Computed values

Ge1 Hf1 O8 Sn2 (Cmm2, #35) by GW (G₀W₀@PBEsol) → calculated minimum direct band gap 3.534 eV
tungsten diselenide, isolated sheet, on the lattice of WS2 by HSE06@PBE → calculated minimum direct band gap 2.733 eV
RbKCo2O4 (P-1) by PBE+U → cell parameter a 6.358 Å, lattice constant b 6.806 Å, c-axis length 7.267 Å
Ge3 Si1 Sn4 (P3m1, #156) by rSCAN (remark: doubtful) → average DOS within approximately ±0.2 eV of the Fermi level 0.017 states/eV per atom
C2 Si1 Zr1 (P3m1, #156) by GGA-PBEsol (remark: doubtful) → conduction-band effective mass 0.50 m₀
Ge1 N4 Si2 (R3m, #160), -2.4% uniaxial strain along [1-100] by GGA-PBE → mean atomic volume 8.9 Å³/atom
berlinite aluminum orthophosphate, +4.5% shear strain between [0001] and [11-20] by HSE06@PBE → calculated band gap Eg 7.38 eV; vs experiment: unstrained AlPO4 (phase not stated): optical gap 8.1 eV
InAl5Sb6 (Pmm2) by PET-MAD-S 1.6 (machine-learned potential) → K0 49 GPa
zinc cadmium nickel oxide (ZnCdNi₄O₈) (F4̄3m, #216) by revPBE → average DOS within approximately ±0.4 eV of the Fermi level 0.520 states/eV per atom, spin polarization near EF 79.87 %, maximum atom-resolved spin moment 0.747 μ_B
Co₃NiFe₄ intermetallic (Im3̄m, #229), -4.5% uniaxial strain along [001] by GGA-PBE → calculated band gap Eg 0.00 eV
cerium cadmium mercury oxide (Ce₂CdHgO₆) (R32, #155), +1.2% biaxial strain in the (11-20) plane by GGA-PBEsol → mean atomic volume 15.2 Å³/atom
hafnium niobium oxide (Hf₂NbO₆) (P3̄m1, #164) by GGA-PBE → average DOS within approximately ±0.2 eV of the Fermi level 0.686 states/eV per atom
antifluorite Na2Se (Fm-3m) by PET-OMat-S (machine-learned potential) → mean atomic volume 26.8 Å³/atom; vs experiment: volume 26.31 Å³/atom (diffraction)
Nb5TiC3B3 (P3m1), at 7.5 GPa by r²SCAN → average DOS within approximately ±0.4 eV of the Fermi level 0.329 states/eV per atom
TiCoAgAl intermetallic (P4mm, #99) by SCAN → average DOS within approximately ±0.2 eV of the Fermi level 0.821 states/eV per atom
Hf1 O8 Si1 Sn2 (P2, #3) by r2SCAN+rVV10 (remark: doubtful) → reciprocal of the direction-averaged inverse hole effective mass 2.342 m₀